According to DFT (LDA), Hf4FeZn3 in #123 (FM state) has a density of states within about 0.4 eV of the Fermi level of 0.569 states/eV per atom, a spin polarisation near the Fermi level of 9.93 % and a largest spin moment on one atom of 0.715 μB.
At the r2SCAN+rVV10 level, Co6Ge5Al in Cmmm shows a density of states within about 0.4 eV of the Fermi level of 0.246 states/eV per atom, a spin polarisation near the Fermi level of 25.34 % and a largest spin moment on one atom of 0.953 μB.
At the DFT (r2SCAN) level, Sc6As4SeS in #5 shows a density of states within about 0.4 eV of the Fermi level of 0.327 states/eV per atom.
According to DFT (PBEsol), PuO in #166 (+0.8% [1-100] uniaxial strain) (remark: doubtful) has a density of states within about 0.4 eV of the Fermi level of 1.678 states/eV per atom.
At the rev-vdW-DF2 level, Ta5Si2C7 in R3m shows a density of states within about 0.4 eV of the Fermi level of 0.606 states/eV per atom.
At the DFT (LDA) level, MoPt2Cd in #123 (cell parameters taken from CrPt2Cd) shows a density of states within about 0.4 eV of the Fermi level of 0.526 states/eV per atom.
According to mBEEF, ZnTi2O4 in #63 (remark: doubtful: the average over energy may be far from the value at the Fermi level itself, and can even change the other way) has a density of states within about 0.4 eV of the Fermi level of 0.423 states/eV per atom.
At the DFT (r2SCAN) level, Fe8Pd3Pt2Ni3 in #38 shows a density of states within about 0.4 eV of the Fermi level of 0.586 states/eV per atom, a spin polarisation near the Fermi level of -54.15 % and a largest spin moment on one atom of 3.069 μB.
According to r2SCAN+D3(BJ), Zr2Pt2Se7Te in #156 (sheared by +1.2% between the [1-100] and [11-20] axes) has a density of states within about 0.4 eV of the Fermi level of 0.181 states/eV per atom, an energy relative to the unstrained cell of 0.530 meV/atom and a shear stress of 0.591 GPa.
According to HISS, NiTi2S4 in #12 has a density of states within about 0.4 eV of the Fermi level of 0.271 states/eV per atom.
According to DFT (PBEsol), Ti7Ni6 in #166 (+0.75% (0001) biaxial strain) has a density of states within about 0.4 eV of the Fermi level of 1.221 states/eV per atom, an energy relative to the unstrained cell of 1.377 meV/atom and a mean in-plane stress, positive in tension of 2.081 GPa.
At the optB86b-vdW level, Ta3WCo8 in #160 (FM state) shows a density of states within about 0.4 eV of the Fermi level of 1.481 states/eV per atom, a spin polarisation near the Fermi level of -2.67 % and a largest spin moment on one atom of 0.121 μB.
According to SOGGA11, ScFeGe in #139 (antiferromagnetic order between adjacent (001) planes) (remark: doubtful: the cell isn't fully relaxed) has a density of states within about 0.4 eV of the Fermi level of 0.727 states/eV per atom, a largest spin moment on one atom of 0.428 μB and an energy relative to the ferromagnetic start of 4.71 meV per Fe atom. Experimentally, ScFeGe (hexagonal Fe2P-type, P-62m) has an ordered moment of 0.53 μB (single crystal, for Fe, 4 K, single-crystal neutron diffraction).
According to rSCAN, Sc3P2Bi in #194 (remark: doubtful: the average over energy may be far from the value at the Fermi level itself, and can even change the other way) has a density of states within about 0.4 eV of the Fermi level of 0.366 states/eV per atom.
At the v2-sregTM level, BaPdRhGe2 in C2 shows a density of states within about 0.4 eV of the Fermi level of 0.584 states/eV per atom.
According to DFT (r2SCAN), La4Zn4InSn3 in #6 has a density of states within about 0.4 eV of the Fermi level of 0.524 states/eV per atom.